DFT results

Within r²SCAN+rVV10, substitutional Co on the Ge site (Co<sub>Ge</sub>) in Fe<sub>3</sub>Ge (Fm-3m) (on 1 of 8 sublattice sites) is found to have a density of states within about 0.4 eV of the Fermi level of 0.730 states/eV per atom, a spin polarisation near the Fermi level of -48.75 %, a net spin moment of the cell of 59.97 μB and a largest spin moment on one atom of 2.723 μB.

Within DFT-r2SCAN, V<sub>3</sub>CrAl<sub>2</sub>C<sub>2</sub> (P3m1) (remark: doubtful: it includes the strain energy of another functional's geometry) is found to have a formation energy of -0.47 eV/atom.

Within DFT-PBEsol, a neutral Ir-on-Ga antisite in Zr4IrGa (P4/mcc) (24-atom cell) is found to have a density of states within about 0.4 eV of the Fermi level of 1.199 states/eV per atom.

A neutral vanadium monovacancy (v<sub>V</sub>) in Ti<sub>5</sub>VC<sub>3</sub> (Cmmm) (36-atom cell, chemical potentials of the pure elements) was studied in DFT-HSE06 (remark: doubtful: it includes the strain energy of another functional's geometry), where its formation energy equals 5.14 eV.

Substitutional Ni on the Fe site (Ni<sub>Fe</sub>) in FeCo<sub>5</sub> (R32) (on 1 of 4 sublattice sites) was studied in optPBE-vdW, where its density of states within about 0.4 eV of the Fermi level equals 1.135 states/eV per atom, its spin polarisation near the Fermi level equals -48.13 %, its net spin moment of the cell equals 39.45 μB and its largest spin moment on one atom equals 2.501 μB.

Substitutional Ag on the Si site (Ag<sub>Si</sub>) in Fe<sub>5</sub>B<sub>2</sub>Si (I4/mcm) (on 1 of 4 sublattice sites) was studied in HISS, where its density of states within about 0.4 eV of the Fermi level equals 0.226 states/eV per atom, its spin polarisation near the Fermi level equals -17.73 %, its net spin moment of the cell equals 52.58 μB and its largest spin moment on one atom equals 3.020 μB.

Sc<sub>2</sub>V<sub>3</sub>O<sub>8</sub> (C2/m) was studied in DFT-r2SCAN, where its density of states within about 0.4 eV of the Fermi level equals 0.236 states/eV per atom, its spin polarisation near the Fermi level equals 99.48 % and its largest spin moment on one atom equals 1.481 μB.

Within DFT-r2SCAN, a neutral Nb-on-Ti antisite (Nb<sub>Ti</sub>) (next to 6 Al, 2 Nb and 6 Ti) in Ti<sub>3</sub>Nb<sub>2</sub>Al<sub>2</sub> (R-3m) (28-atom cell, chemical potentials of the pure elements) is found to have a formation energy of 0.18 eV.

a Ba<sub>4</sub>CaF<sub>10</sub>(101) slab (I4/m) (10.2 Å thin film) was studied in DFT (LDA), where its ionization energy equals 6.85 eV.

A neutral Mo monovacancy (V<sub>Mo</sub>) in Ta<sub>2</sub>MoN<sub>3</sub> (P-62m) (36-atom supercell) was studied in DFT-HSE06, where its density of states within about 0.4 eV of the Fermi level equals 0.200 states/eV per atom.

Within DFT-r2SCAN, substitutional Ga on the P site (Ga<sub>P</sub>) (site 3 of 4) in black zinc diphosphide (on 1 of 16 sublattice sites) is found to have a theoretical widest gap near the Fermi level of 0.496 eV and a theoretical gap between filled and empty levels of 0.496 eV. Experiment gives undoped ZnP2 (P21/c) a band gap of 1.6 eV (a direct gap, at an unstated temperature, from exciton absorption spectra).

Within AM05, Ti substituting for Hf in HfNb2P (Cmcm) (1 in 6) is found to have a density of states within about 0.4 eV of the Fermi level of 0.547 states/eV per atom.

Mn2Rh3Ge (P-3m1) was studied in DFT-r2SCAN, where its formation energy equals -0.58 eV/atom.

Within HISS, a slab cut parallel to the (001) plane of ZrGe<sub>3</sub> (~10 Å thick, outermost Zr replaced by Sc) (remark: doubtful: this k-mesh is coarse for a metal) is found to have a work function of 4.43 eV.

Within SevenNet-0 (machine-learned potential), a neutral B monovacancy (V<sub>B</sub>) in LiCa<sub>4</sub>B<sub>3</sub>N<sub>6</sub> (Im-3m) (28-atom cell, chemical potentials of the pure elements) is found to have a formation energy of 4.36 eV.

Within DFT-r2SCAN, a neutral Sn interstitial in Ag2CuSnS4 (I-4) (32-atom cell, from the pure elements) is found to have a formation energy of 0.40 eV.

A neutral Pd monovacancy (V<sub>Pd</sub>) (site 1 of 2) in Ba<sub>8</sub>Pt<sub>2</sub>Pd<sub>3</sub> (C2/m) (26-atom cell, chemical potentials of the pure elements) was studied in r²SCAN+SOC (remark: doubtful: it includes the strain energy of another functional's geometry), where its formation energy equals 0.62 eV.

Within DFT (LDA), a neutral Cu interstitial defect (Cu<sub>i</sub>) in cubic dimagnesium germanide (24-atom supercell, Ge-rich conditions) (remark: doubtful: it includes the strain energy of another functional's geometry) is found to have a formation energy of 0.91 eV.

Substitutional Ba on the Ca site (Ba<sub>Ca</sub>) in Sr<sub>2</sub>CaTaO<sub>6</sub> (P2<sub>1</sub>/c) (on 1 of 4 sublattice sites) was studied in DFT-r2SCAN, where its substitution energy equals 1.55 eV.

Within DFT-HSE06, Mg<sub>2</sub>RhCoSb<sub>2</sub> (C2/c) is found to have a density of states within about 0.4 eV of the Fermi level of 0.275 states/eV per atom, a spin polarisation near the Fermi level of -6.56 % and a largest spin moment on one atom of 1.810 μB.

Within DFT-r2SCAN, the (11-20) surface of Cs3K2AuAs2 (R-3m) (11.9 Å film) is found to have a theoretical smallest direct gap of 0.581 eV.

GeSi5 (P21/m) was studied in DFT-HSE06, where its formation energy equals 0.01 eV/atom.

Within DFT-PBEsol, a neutral Ar interstitial defect (Ar<sub>i</sub>) in KMgBi (P4/nmm) (24-atom cell, chemical potentials of the pure elements) is found to have a formation energy of 1.09 eV.

The (110) surface of WRu2Al (Fm-3m) (10.7 Å film) was studied in vdW-DF-cx, where its work function equals 4.93 eV.

Substitutional Mn on the Sc site (Mn<sub>Sc</sub>) in Sc<sub>2</sub>CdSe<sub>4</sub> (I4<sub>1</sub>/amd) (on 1 of 8 sublattice sites) was studied in Hartree-Fock (remark: doubtful: the cell isn't fully relaxed), where its net spin moment of the cell equals 4 μB and its largest spin moment on one atom equals 4.863 μB.

Within rev-vdW-DF2, a neutral monovacancy (V<sub>S</sub>) (site 1 of 4) in S (elemental sulfur) (P2<sub>1</sub>2<sub>1</sub>2<sub>1</sub>) (32-atom supercell) is found to have a theoretical widest gap near the Fermi level of 1.587 eV and a theoretical gap between filled and empty levels of 1.587 eV. Measurements on undoped S (orthorhombic, Fddd) find a band gap of 2.6 eV.

Substitutional P on the C site (P<sub>C</sub>) (site 6 of 6) in GeSi<sub>3</sub>C<sub>3</sub>Sn (P1) (on 1 of 12 sublattice sites) was studied in DFT-PBEsol, where its substitution energy equals -0.10 eV.

Within DFT-HSE06, a MgCd<sub>3</sub>Te<sub>4</sub>(010) slab (Cm) (9.2 Å thin film) is found to have an ionization energy of 6.04 eV.

Y5Ge3 (P63/mcm) was studied in DFT-r2SCAN, where its density of states within about 0.4 eV of the Fermi level equals 0.525 states/eV per atom.

Within DFT-r2SCAN, substitutional Co on the Pd site (Co<sub>Pd</sub>) in VPd<sub>3</sub> (Pm-3m) (on 1 of 24 sublattice sites) is found to have a lattice constant a of 3.870 Å, a mean distance from the doped site to its 12 nearest neighbours of 2.701 Å and a change in volume per atom of -0.571 %.

Li2HOCl (P4mm) was studied in r²SCAN+D3(BJ), where its theoretical widest gap near the Fermi level equals 6.126 eV and its theoretical gap between filled and empty levels equals 6.126 eV.

Within DFT-r2SCAN, a TiTaMo<sub>3</sub>(110) slab (Fmm2) (10.4 Å thin film) is found to have a mean distance to the nearest neighbour of 2.610 Å, a distance between the film's outermost nuclei of 8.885 Å and a shortest distance between two atoms of 2.461 Å.